Computed values

We ran DFT-HSE06 on Cd3P2O8 (P-1) and found that its mean atomic volume is 13.6 Å³ per atom. Experimentally, Cd3P2O8 (Cmce) has a volume of 12.59 Å³/atom (diffraction).